Calculated properties

At the PET-OMat-S (machine-learned potential) level, GeZn5 in R32 (remark: doubtful: it relaxed to a cell whose proportions differ from the given one's by over 8%; without LO-TO splitting) shows a highest zone-center phonon of 170 cm-1.
According to PBEsol, InO3Sc in R3c (remark: without LO-TO splitting) has a highest zone-center phonon of 624 cm-1.
At the PBEsol level, AlN4Sc2Y in P2/m (remark: without LO-TO splitting) shows a highest zone-center phonon of 686 cm-1.
According to r²SCAN, 2H-GeSi ([1-100] axis strained by +2%, remaining dimensions unchanged) (remark: without LO-TO splitting) has a highest zone-center phonon of 407 cm-1. Experiment gives Si0.5Ge0.5 (diamond-type random alloy, Fd-3m) a highest zone-centre phonon of 490 cm⁻¹ (film, 300 K, Raman scattering).
At the SevenNet-0 (machine-learned potential) level, Mg2O5Zn3 in R3m (remark: without LO-TO splitting) shows a highest zone-center phonon of 613 cm-1.
At the SevenNet-0 (machine-learned potential) level, rock salt InTe (remark: without LO-TO splitting) shows a highest zone-center phonon of 51 cm-1.
According to revPBE+D4, MgS2 in R-3m (initial structure: C2/m) (remark: without LO-TO splitting) has a highest zone-center phonon of 523 cm-1.
According to LDA, MgO3Si in C2/m (+3% biaxial strain in (100), no Poisson relaxation) (remark: without LO-TO splitting) has a highest zone-center phonon of 991 cm-1. Measurements on unstrained MgO3Si (R-3) find a highest zone-centre phonon of 802 cm⁻¹ (powder, 293 K, Raman spectroscopy).
At the PET-OMAD-S (machine-learned potential) level, wurtzite CdSe in P63mc (+2.4% biaxial strain in the (0001) plane) (remark: without LO-TO splitting) shows a highest zone-center phonon of 181 cm-1.
At the PET-MAD-S 1.6 (machine-learned potential) level, LuAuPF in R3m (remark: without LO-TO splitting) shows a highest zone-center phonon of 349 cm-1.
At the LDA level, HfSSe in P21/m (remark: without LO-TO splitting) shows a highest zone-center phonon of 319 cm-1.
According to PBE, fct FePt (+1.6% (001) biaxial strain) (remark: without LO-TO splitting) has a highest zone-center phonon of 222 cm-1.
At the PET-OMAD-S+D3(BJ) (machine-learned potential) level, MoS4W in P-6m2 (uniaxial strain ε = +2% along [11-20]) (remark: without LO-TO splitting) shows a highest zone-center phonon of 462 cm-1.
At the r²SCAN level, zinc blende TeZn (+1.6% (001) biaxial strain) (remark: without LO-TO splitting) shows a highest zone-center phonon of 172 cm-1. As measured, unstrained TeZn (F-43m) has a highest zone-centre phonon of 176.8 cm⁻¹ (inelastic neutron scattering at room temperature).
At the SevenNet-l3i5+D3(BJ) (machine-learned potential) level, O6PbSrTi2 in Amm2 (remark: without LO-TO splitting) shows a highest zone-center phonon of 772 cm-1.
At the MACE-MPA-0 (machine-learned potential) level, AlN3ScY in P3m1 (+0.5% (0001) biaxial strain) (remark: without LO-TO splitting) shows a highest zone-center phonon of 644 cm-1.